DFT results

crystal, symmetry, system, functional, V/N [A^3/atom], measured
orthorhombic MgAlF5·2H2O, Imma, -, r2SCAN+rVV10, 9.0, volume 9.32 Å³/atom (diffraction)
HoOBr, P4/nmm, -, r2SCAN+rVV10, 19.8, -
LaZrI6, P2/m, -, r2SCAN+rVV10, 42.5, -
orthorhombic B4MnTh, Pbam, -, DFT-r2SCAN, 10.8, -
TiAsSe, Immm, -, r2SCAN+rVV10, 17.8, -
tetragonal Mg4NiO5, I4/m, -, r2SCAN+U, 9.2, -
hexagonal AgAs2Li5, P-6m2, -, r2SCAN+rVV10, 16.4, -
monoclinic KPb2S3Tl, Pm, -, r2SCAN+rVV10, 29.2, -
tetragonal CsLiMnTe2, I-4m2, -, DFT-r2SCAN, 32.8, -
tetragonal AuNiZr, I4mm, -, DFT-r2SCAN, 16.6, -
KAgIrF7, C2/c, -, DFT-r2SCAN, 17.1, -
orthorhombic Mo2NNdSi, Cmcm, -, DFT-PBE, 16.4, -
Na2TiO2S, C2/c, -, DFT-r2SCAN, 17.1, -
orthorhombic La2Rb2Te5Zn, Cmcm, -, r2SCAN+rVV10, 38.8, -
Na2LiBe3As3, P-6m2, -, r2SCAN+rVV10, 17.8, -
Ag2S, Cmcm, -, r2SCANh, 20.6, Ag2S (P21/c): volume 18.95 Å³/atom (diffraction)
Li2YCo3O8, R-3m, -, DFT-r2SCAN, 10.6, -
monoclinic BaBiS2Te, C2, -, r2SCAN+rVV10, 30.5, -
monoclinic CsSe4Zr2, P2/m, NM calculation, DFT-PBE, 32.2, -
tetragonal MnO4Ti, I41md, -, PBE+U, 10.2, -
face-centered cubic iodine, -, -, DFT-PBE, 35.0, I (Cmce): volume 42.63 Å³/atom (diffraction)
orthorhombic IrRe2, Pnma, -, DFT-r2SCAN, 14.4, -
orthorhombic vanadium monoxide, Pmmn, -, r2SCAN+U, 10.0, VO (Fm-3m): volume 8.74 Å³/atom (diffraction)
tetragonal tin(II) fluoride, I4mm, -, optB86b-vdW, 16.8, SnF2 (P212121): volume 18.11 Å³/atom (diffraction)